Computed values

We ran r²SCAN's bands with HSE06's correction to the gap (with spin-orbit coupling) on Ga4 S1 Se3 in P6<sub>3</sub>mc (temperature: 900, carriers: electrons, doping: 19) and found that its calculated band gap with spin-orbit coupling is 1.96 eV.
When Al1 Ga3 N4 in Pm is calculated with r²SCAN, the net magnetic moment is 0.00 μB per atom.
We ran r²SCAN on Ag1 La1 Sb2 in P4/nmm and found that its calculated band gap is 0.00 eV. In experiments on it, the band gap is 0 eV (a metal, no gap).
When LBO (LiB3O5) in Pna21 is calculated with r²SCANh (remark: without LO-TO splitting), the highest zone-center phonon frequency is 1529 cm⁻¹.
When Ba6ZrO8 in Fm-3m is calculated with r²SCAN+rVV10, the density is 5.61 g/cm³, the energy above competing phases is 70 meV/atom and the cohesive energy is 5.86 eV/atom.
We ran DD-r²SCANH with spin-orbit coupling on Ag2Ga2SeS3 in C2 and found that its calculated band gap is 2.33 eV.
When Co2ZnSn in Fm-3m is calculated with Meep, on r²SCAN+rVV10, the wire-grid extinction ratio at 365 nm is 20.4 dB and the wire-grid transmittance at 365 nm is 68 %.
We ran r²SCAN+rVV10 on Ga2 Mg2 S3 Se2 in P-3m1 and found that its shear modulus is 25 GPa and its Young's modulus is 62 GPa.
We ran r²SCAN on Y2IrO6 in P21/c and found that its volume is 13.0 Å³ per atom.
We ran DD-r²SCANH with spin-orbit coupling on Mg1 Se3 Zn2 in Imm2 and found that its excess of the least direct gap over the band gap by DD-r2SCANH is 0.00 eV.
We ran G0W0 with the Bethe-Salpeter equation (from r²SCAN) on PbGeO3 in R-3 (remark: estimated for the indirect exciton, with the direct one at 4.42 eV) and found that its calculated optical gap by G0W0 and the Bethe-Salpeter equation is 4.23 eV. Experimentally, PbGeO3 (phase not stated) has an optical gap of 3.94 eV (powder, nanostructure, flower-like microstructures of nanorods 100-300 nm wide, optical absorption edge).
We ran DD-r²SCANH with spin-orbit coupling on Cu1 In1 Mg2 Se4 in Cm and found that its calculated band gap is 1.10 eV.